DFT results

When the (100) surface of YMnAs2 (P4/nmm) (5.8 Å film) is calculated with PBE, the vacuum work function is 3.96 eV. When the (100) Ge2Si2TaTi surface (C2, no. 5) (film thickness 8.5 Å) is calculated with LDA, the vacuum work function is 4.48 eV. We ran PW91 on the (110) HfPtSi surface (F-43m, no. 216) (film thickness 6.5 Å) and found that its vacuum work function is 3.81 eV. When the (101) NiSi4Ti surface (P4/mmm, no. 123) (film thickness 12.6 Å) is calculated with PBEsol, the vacuum work function is 4.98 eV. We ran PBE on the (100) NiPtSi2 surface (Pmn21, no. 31) (film thickness 3.5 Å) and found that its vacuum work function is 4.86 eV. When an atomically thin sheet of MoReS2Se2 (Cm, no. 8) (thickness of 2 layers) is calculated with LDA (remark: doubtful), the vacuum work function is 4.81 eV. We ran PBE on the (100) ordered W0.6Mo0.4 surface (C2/m, no. 12) (film thickness 12.8 Å) and found that its vacuum work function is 4.32 eV. When the (001) Pd3Ti2 surface (Cmcm, no. 63) (film thickness 4.6 Å) is calculated with PBE, the vacuum work function is 4.34 eV. When the (10-10) Mn3Pt surface (P63/mmc, no. 194) (film thickness 8.9 Å) is calculated with PBEsol (remark: doubtful), the vacuum work function is 5.02 eV. We ran LDA on the (101) Pb2Pd surface (I4/mcm, no. 140) (film thickness 4.5 Å) and found that its vacuum work function is 4.19 eV. When the (11-20) AlCuNi surface (P3m1, no. 156) (film thickness 5.3 Å) is calculated with PBEsol, the vacuum work function is 4.34 eV. When a (101) film of PdZn (about 9 Å thick, with Hg for the outermost Zn) is calculated with LDA, the vacuum work function is 4.61 eV. We ran LDA on the (001) Ge2LaTi surface (Cmcm, no. 63) (film thickness 8.3 Å) and found that its vacuum work function is 3.52 eV. When the (100) orthorhombic PdSe2 surface (Pbca, no. 61) (film thickness 6.3 Å) is calculated with r2SCAN, the vacuum work function is 5.27 eV. Experiment gives PdSe2 (puckered pentagonal layered, Pbca) a work function of 4.88 eV (film, 20 layers, Kelvin probe force microscopy). We ran PBE on the (100) MoNiO6Sr2 surface (I4/m, no. 87) (film thickness 8.4 Å) (remark: not the ground state) and found that its vacuum work function is 4.89 eV. We ran PBEsol on the (11-20) Hf5Zr surface (P-6m2, no. 187) (film thickness 6.3 Å) and found that its vacuum work function is 3.22 eV. We ran PBE on the (010) ordered Zr0.5Ti0.5Si2 surface (Amm2, no. 38) (film thickness 5.4 Å) and found that its vacuum work function is 4.56 eV. We ran PW91 on a film with its surfaces parallel to the (110) planes of AlRu (around 8 Å in thickness) and found that its vacuum work function is 4.72 eV. When the (001) surface of Co (Fd-3m) (6.0 Å film) is calculated with PBE, the vacuum work function is 4.33 eV. As measured, Co (hcp, P63/mmc) has a work function of 5 eV. When an atomically thin sheet of IMoP (P63mc, no. 186) (thickness of 2 layers) is calculated with r2SCAN (remark: doubtful), the vacuum work function is 5.32 eV. We ran LDA on an atomically thin sheet of S4SnTi (C2/m, no. 12) (1-layer) and found that its vacuum work function is 6.48 eV. When the (010) BaPSe3 surface (P21/c, no. 14) (film thickness 12.2 Å) is calculated with PW91, the vacuum work function is 4.44 eV. We ran AM05 on the (11-20) surface of InCu2Sb (P-6m2) (6.3 Å film) and found that its vacuum work function is 4.45 eV. We ran PBEsol on the (11-20) AuBiCuSn surface (P3m1, no. 156) (film thickness 6.5 Å) and found that its vacuum work function is 4.49 eV. We ran PBEsol on the (100) NiRu2Si6 surface (Immm, no. 71) (film thickness 5.8 Å) and found that its vacuum work function is 4.84 eV. We ran PBE on the (100) Ge2HfSi2Ti surface (C2, no. 5) (film thickness 6.5 Å) and found that its vacuum work function is 4.13 eV. We ran PBE on a film with its surfaces parallel to the (100) planes of AsMn2 (thickness ≈ 7 Å, Fe substituted for the outermost Mn) and found that its vacuum work function is 4.26 eV. We ran r2SCAN on the (010) ordered Cs0.2K0.8 surface (C2/m, no. 12) (film thickness 7.4 Å) and found that its vacuum work function is 2.24 eV. When an atomically thin sheet of BiClNb (P3m1, no. 156) (thickness of 2 layers) is calculated with LDA (remark: doubtful), the vacuum work function is 4.11 eV. When the (100) CoHfNiSi2 surface (I-4m2, no. 119) (film thickness 3.7 Å) is calculated with PBE, the vacuum work function is 4.40 eV. When a film with its surfaces parallel to the (001) planes of CNb (thickness ≈ 11 Å, Mo substituted for the outermost Nb) is calculated with PBEsol, the vacuum work function is 4.39 eV. When the (010) O4VW surface (Cmmm, no. 65) (film thickness 3.4 Å) is calculated with PBE, the vacuum work function is 4.83 eV.